rhombohedral Hg2Mg2Se3Te (#160), biaxially strained by -1% in the (11-20) plane
functional: PBEsol
remark: without LO-TO splitting
top optical phonon: 306 cm-1

SnO (Pca21), at 2 GPa
functional: rVV10
remark: without LO-TO splitting
top optical phonon: 475 cm-1

tetragonal Ga2ZnRu3 (#123)
functional: r2SCAN
remark: without LO-TO splitting
top optical phonon: 233 cm-1

BeSe (P4/nmm), +1% uniaxial strain along [100]
functional: LDA
remark: without LO-TO splitting
top optical phonon: 616 cm-1
measured: BeSe (F-43m): highest zone-centre phonon 501 cm⁻¹ (film, Raman scattering)

rhombohedral Cd3MgS2Se2 (#160), biaxially strained by +2% in the (0001) plane
functional: PBEsol
remark: without LO-TO splitting
top optical phonon: 285 cm-1

hexagonal CuBaP (#194)
functional: PBEsol
remark: without LO-TO splitting
top optical phonon: 246 cm-1

tetragonal SnGe4C (#119)
functional: LDA
remark: without LO-TO splitting
top optical phonon: 509 cm-1

rhombohedral ZnSe (#160), biaxially strained by -2% in the (0001) plane
functional: HSE06
remark: without LO-TO splitting
top optical phonon: 243 cm-1
measured: unstrained ZnSe (zinc blende, F-43m): highest zone-centre phonon 205 cm⁻¹ (powder, 300 K, Raman scattering)

XA-type AlFeMn2, in the unit cell of Mn2FeGa
functional: MACE-MPA-0 (machine-learned potential)
remark: without LO-TO splitting
top optical phonon: 293 cm-1

tetragonal Li2KSbS4 (#121), [110], [001] shear strain component = +3%
functional: r2SCAN
remark: without LO-TO splitting
top optical phonon: 385 cm-1

rhombohedral GaIn6P4As3 (#160)
functional: PET-OMat-S (machine-learned potential)
remark: without LO-TO splitting
top optical phonon: 311 cm-1

hcp Co, [1-100], [0001] shear strain component = +1.5%
functional: PBEsol
remark: without LO-TO splitting
top optical phonon: 267 cm-1

tetragonal SnZn2AuCa (#107)
functional: MACE-MPA-0 (machine-learned potential)
remark: without LO-TO splitting
top optical phonon: 151 cm-1

YScIn2N4 (P4/mmm), +1.2% biaxial strain in the (001) plane
functional: PET-OMAD-S (machine-learned potential)
remark: without LO-TO splitting
top optical phonon: 506 cm-1

cubic ZrMnF6, biaxially strained by -1% in the (001) plane
functional: HSE06
remark: without LO-TO splitting
top optical phonon: 658 cm-1

In2AlP2Sb (P3m1)
functional: PET-OMat-S (machine-learned potential)
remark: without LO-TO splitting
top optical phonon: 331 cm-1

hexagonal MoN (#194), uniaxial strain ε = +1% along [0001]
functional: r2SCAN
remark: without LO-TO splitting
top optical phonon: 591 cm-1

cubic As4SiS8 (#216), pressure: 2 GPa
functional: r2SCAN+D4
remark: without LO-TO splitting
top optical phonon: 494 cm-1

C49 ZrSi2, uniaxial strain ε = -1.5% along [100]
functional: PBEsol
remark: without LO-TO splitting
top optical phonon: 452 cm-1

LaAgTe (P4/nmm)
functional: HISS
remark: without LO-TO splitting
top optical phonon: 145 cm-1

hexagonal HfTe2 (#186), biaxially strained by -1% in the (0001) plane
functional: optB88-vdW
remark: without LO-TO splitting
top optical phonon: 179 cm-1

tetragonal Hg3BeS4 (#121), biaxially strained by -0.5% in the (001) plane
functional: PET-OMAD-S (machine-learned potential)
remark: without LO-TO splitting
top optical phonon: 507 cm-1

trigonal Te (#152)
functional: LDA
remark: without LO-TO splitting
top optical phonon: 124 cm-1
measured: highest zone-centre phonon 144 cm⁻¹ (crystalline tellurium (helical chains), Raman spectroscopy)

orthorhombic IrGe2 (#58)
functional: PET-OMat-S (machine-learned potential)
remark: without LO-TO splitting
top optical phonon: 258 cm-1

trigonal Zn2HgCdSe4 (#156)
functional: r2SCAN
remark: without LO-TO splitting
top optical phonon: 226 cm-1

Ga2BiAs (P-4m2)
functional: PBEsol
remark: without LO-TO splitting
top optical phonon: 223 cm-1

tetragonal Ca2Sr2Sb2S (#139)
functional: PET-OMat-S (machine-learned potential)
remark: without LO-TO splitting
top optical phonon: 394 cm-1

orthorhombic InAl2Y6Ag3 (#71), in the unit cell of Mg3Y6Al2In
functional: r2SCAN
remark: without LO-TO splitting
top optical phonon: 226 cm-1

stannite-type CdCu2SiTe4
functional: r2SCAN
remark: without LO-TO splitting
top optical phonon: 350 cm-1

tetragonal GaInSbP (#129), in the unit cell of InGaSbAs
functional: PET-MAD-S 1.6 (machine-learned potential)
remark: without LO-TO splitting
top optical phonon: 237 cm-1

tetragonal GaAuTe2 (#122), in the unit cell of AuInTe2
functional: SOGGA
remark: without LO-TO splitting
top optical phonon: 170 cm-1

trigonal Cd2MgO3 (#156)
functional: r2SCAN
remark: without LO-TO splitting
top optical phonon: 596 cm-1